compound; symmetry; system; lab value; functional; volume per atom [Å³ per atom]
Sr2TiNbO6; I4/m; ε_biax = +3% in the (001) plane; -; DFT-PBEsol; 12.9
cubic BaTiO3; Pm-3m; +1.5% biaxial strain in the (110) plane; unstrained BaTiO3 (Pm-3m): volume = 12.86 Å³/atom (diffraction); DFT-PBEsol; 12.9